Calculated properties

With HSE06, we obtain for Ba₂CeSnO₆ (Fm-3m, cubic) (remark: doubtful) a hole conductivity effective mass (directional harmonic mean) of 1.567 m_0.

Calculations on Ti3Mo4 (I4/mmm) with PET-OMat-S (machine-learned potential) yield an average volume per atom of 16.1 Å^3/atom.

Calculations on Au5InF8 (R-3m) with MN15-L yield an electronic DOS in a window of about ±0.4 eV centered on the Fermi energy of 0.650 states/eV per atom.

With PBEsol, we obtain for Sr₂FePtO₆ (R-3, rhombohedral) (remark: doubtful) a formation energy per atom of -1.81 eV atom⁻¹.

With AM05, we obtain for Ge₃Sn₈C (P3m1, trigonal) (ε_biax = +3% in the (0001) plane) an electronic DOS in a window of about ±0.4 eV centered on the Fermi energy of 0.174 states/eV per atom.

With HLE17, we obtain for C₂H₆Hg (P2₁/c, monoclinic) (shear strain of +3.38% between the [001] and [010] directions) a theoretical band-gap energy of 5.10 eV.

With r2SCAN+D3(BJ), we obtain for Ga₅Al₃Se₇S (P3m1, trigonal) (shear strain of +1.5% between the [11-20] and [0001] directions) a hole conductivity effective mass (directional harmonic mean) of 0.612 m_0, a total energy per atom referenced to zero strain of 0.152 meV atom⁻¹ and a shear stress of 0.135 GPa.

With BKS (force field), we obtain for SiO₂ (silica) (Ia-3d, cubic) (ε_biax = +1.5% in the (111) plane) an average volume per atom of 17.9 Å^3/atom. Experimentally, unstrained SiO2 (P3221) has a volume of 13.03 Å³/atom (diffraction).